Computed values

Compound	Space group	System	experimental value	Method	Remark	Result
delafossite AgScO2	R-3m	-	-	an optimally tuned hybrid (PBE-based, with a spin-orbit correction)	-	computed excess of the least direct gap over the band gap, by the optimally tuned hybrid 0.62 eV
BeMgTe2	I-42d, tetragonal	temperature: 300, mass of: Mg, mass: 112.4	-	Boltzmann equation in r²SCAN+rVV10, with Mg's mass set to 112.4	-	share of the lattice thermal conductivity that is tunnelling between modes at 300 K by the Boltzmann equation in r2SCAN, with one element's mass changed 1.00 %; share of the heat-carrying phonons' scattering that is by four-phonon collisions at 300 K by the Boltzmann equation in r2SCAN, with one element's mass changed 9.0 %; free path beyond which half of the heat is carried at 300 K by the Boltzmann equation in r2SCAN, with one element's mass changed 116.3 nm; lattice thermal conductivity along a at 300 K by the Boltzmann equation in r2SCAN, with one element's mass changed 7.76 W/(m K); lattice thermal conductivity along b at 300 K by the Boltzmann equation in r2SCAN, with one element's mass changed 7.76 W/(m K); lattice thermal conductivity along c at 300 K by the Boltzmann equation in r2SCAN, with one element's mass changed 6.49 W/(m K)
YPd4As2	P42/mnm	(110) surface	-	r2SCAN meta-GGA	-	work function 4.85 eV
B2DyFe2	Fddd, orthorhombic	double counting: fixed, bands: r2scan, kelvin: 600, wavelength: 5000	-	r²SCAN+DMFT at 600 K with a fixed double counting, paramagnetic, from the conductivity under 0.5 eV	-	plasma energy of the conductivity under 0.5 eV by DMFT 3.42 eV
C5Ta2Zr3	R-3m, rhombohedral	-	-	r²SCAN, intrinsic part, bands filled at 300 K	-	spin Hall conductivity in r2SCAN with the spin along its own flow 27 ħ/e S/cm; spin Hall conductivity in r2SCAN -73 ħ/e S/cm
DyAuTl2	I4/mmm	-	-	r2SCAN meta-GGA	-	shear modulus 21 GPa; Young's modulus 56 GPa
CrO6ReSr	P312, trigonal	-	-	r2SCAN meta-GGA	-	density 5.78 g/cm³; energy above competing phases 41 meV/atom; cohesive energy 5.67 eV/atom
O7Si2SrTi	Cmcm, orthorhombic	-	-	r2SCAN meta-GGA	-	lattice thermal conductivity in its best direction at 300 K by the Boltzmann equation in r2SCAN 5.32 W/(m K)
bismuth orthoniobate	Pnna, orthorhombic	-	-	phonons at Γ and the response to a field (r²SCAN+rVV10)	-	polar phonon's effective energy 63 meV
AsIn3P2	Cc, monoclinic	-	-	HSE06 hybrid DFT	-	assured density-of-states mass of the holes in HSE06 0.66 mₑ
Ag2CdGeSe4	Pc, monoclinic	carriers: electrons	-	HSE06 with spin-orbit coupling where it matters, at 300 K	-	density-of-states mass of the electrons in HSE06 0.12 mₑ
Hf3Ir	I-42m, tetragonal	-	-	r²SCAN+rVV10	-	spin polarisation of the current, negative for the minority spin -2 %; root-mean-square Fermi velocity 1.61 10⁵ m/s; lowest plasma frequency of any direction 1.53 eV; resistivity times mean free path 25.9 10⁻¹⁶ Ω m²; resistivity times mean free path, along the best axis 16.9 10⁻¹⁶ Ω m²; resistivity times mean free path, along the worst axis 35.4 10⁻¹⁶ Ω m²
chalcopyrite copper aluminium ditelluride	-	-	band gap 2.06 eV (chalcopyrite, 300 K), band gap 2.06 eV	QSGW with the vertex	-	band gap by QSGW with the vertex 2.61 eV; least direct gap by QSGW with the vertex 2.61 eV
RbTe2Y	P63/mmc, hexagonal	-	-	HSE06 hybrid DFT	-	lattice thermal conductivity along a at 300 K by the Boltzmann equation in HSE06 2.61 W/(m K); lattice thermal conductivity along b at 300 K by the Boltzmann equation in HSE06 2.61 W/(m K); lattice thermal conductivity along c at 300 K by the Boltzmann equation in HSE06 1.27 W/(m K); free path beyond which half of the heat is carried at 300 K by the Boltzmann equation in HSE06 13.4 nm; mean lattice thermal conductivity with one isotope of each element at 300 K by the Boltzmann equation in HSE06 2.19 W/(m K); share of the heat-carrying phonons' scattering that is by four-phonon collisions at 300 K by the Boltzmann equation in HSE06 12.4 %
AlGeO2	R-3m, rhombohedral	-	-	r2SCAN meta-GGA	-	energy of formation -2.24 eV/atom
CaO6Sr2Te	P21/c, monoclinic	-	-	r2SCAN meta-GGA	-	density 5.23 g/cm³; energy above competing phases -39 meV/atom; cohesive energy 5.12 eV/atom
C36 Laves phase MgNi2	-	-	-	r²SCAN+rVV10	-	width of the hyperbolic range of photon energy 0.00 eV; chroma C* 6; lightness L* 83; redness a* 0.00; yellowness b* 6; least plasma energy over polarisations 2.27 eV
VSe	P63/mmc	-	-	r2SCAN meta-GGA	-	density 5.86 g/cm³; energy above competing phases -107 meV/atom; cohesive energy 4.66 eV/atom
Hf5Ru3 (110) surface	P4/mmm, tetragonal	-	-	r2SCAN meta-GGA	-	surface energy 2.09 J/m2
AgMnInTe3	Cm	-	-	r2SCAN meta-GGA	-	volume 33.2 Å³/atom
Cu2MgSiTe4	I-42m	-	-	TASK	-	computed excess of the least direct gap over the band gap in TASK 0.20 eV
Hf11Ga10	I4/mmm	-	-	r2SCAN meta-GGA	-	energy of formation -0.56 eV/atom
hexagonal FeGe	P6/mmm	(20-21) surface	-	r2SCAN meta-GGA	-	surface energy 1.38 J/m2
CuTe3Y4	R-3m, rhombohedral	-	-	HSE06 hybrid DFT	-	energy of formation -1.16 eV/atom
LaO6RuSrZn	P21, monoclinic	temperature: 300	-	Boltzmann equation in r²SCAN	without scattering by spins	mean lattice thermal conductivity in r2SCAN at 300 K 3.13 W/(m K); lattice thermal conductivity in its worst direction at 300 K by the Boltzmann equation in r2SCAN 2.93 W/(m K); ratio of the best direction's lattice thermal conductivity to the worst's at 300 K by the Boltzmann equation in r2SCAN 1.14
anti-K2NiF4-type Bi2Ca4O	-	bands: hse06, direction: fastest, kelvin: 300, field: 300, length: 50, screening: 0.145	-	ensemble Monte Carlo (on r²SCAN's valleys corrected by HSE06, with an input set by hand)	with an input chosen by hand, with imaginary phonons left out	mean velocity of electrons over their first 50 nm at 300 kV/cm 1.39 10⁷ cm/s; electron mobility along the field by Monte Carlo 130 cm²/(V s)
Hf3Se2	I4/mmm, tetragonal	-	-	r²SCAN+D4	-	shear modulus 46 GPa; Young's modulus 110 GPa
corundum-type Mg4O9Ta2	-	-	-	a calculation of effective masses (r²SCAN on HSE06's structure, without spin-orbit coupling)	-	density-of-states mass of the electrons 1.35 mₑ; density-of-states mass of the holes 7.79 mₑ; mean hole mass 3.38 mₑ; electrons' least distance to the next band, among the states near their edge 0.22 eV; electron mass in the lightest direction 1.05 mₑ; electron mass in the heaviest direction 1.73 mₑ
Bi3CaO6	R-3, rhombohedral	-	-	r2SCAN meta-GGA	-	width of the clear window above the lowest plasmon 0.13 eV; width of the hyperbolic range of photon energy 1.14 eV; chroma C* 2; lightness L* 47; redness a* -1; yellowness b* 1.7
Y2SiTe	R-3m	(10-14) surface	-	r²SCAN+rVV10	-	surface energy 0.82 J/m2
A15 NiV3	-	-	-	r2SCAN meta-GGA	-	volume 12.5 Å³/atom
FHfN	P21/c, monoclinic	-	-	r2SCAN meta-GGA	-	energy of formation -2.85 eV/atom